Calculated properties

1. VSiC2 (11-20) surface (P3m1, No. 156), thickness t = 4.7 Å: PBE work function Φ 4.39 eV
2. SnCs2Br2I4 (110) surface (Imm2, No. 44), thickness t = 13.2 Å: HSE06@PBE calculated bandgap energy 1.33 eV [measured: SnCs2Br2I4 (alloy, Fm-3m): band gap = 1.4 eV (film, from diffuse reflectance spectra)]
3. CuPt-type Ga2AsSb (11-20) surface, thickness t = 6.4 Å: PBE E_vac − E_VBM 4.80 eV
4. alpha-GaLiO2 (11-20) surface, thickness t = 8.7 Å: PBEsol EA 3.16 eV
5. InGaN2 (P3m1): PBE+D4 calculated bandgap energy 0.39 eV [measured: In0.5Ga0.5N (alloy, wurtzite, P63mc): band gap = 1.75 eV (film, 295 K, optical absorption)]
6. SnGe (11-20) surface (R-3m, No. 166), H-terminated 4.4 Å slab: r2SCAN EA 3.52 eV
7. Al2CdS4 (I41/amd, No. 141), In_Al, 1/8 substitution: LDA substitution energy E_sub 1.54 eV
8. Ga6As5Sb (P1, No. 1): HSEsol calculated largest gap near E_F 0.733 eV, calculated energy of the lowest unoccupied state relative to the highest occupied state 0.733 eV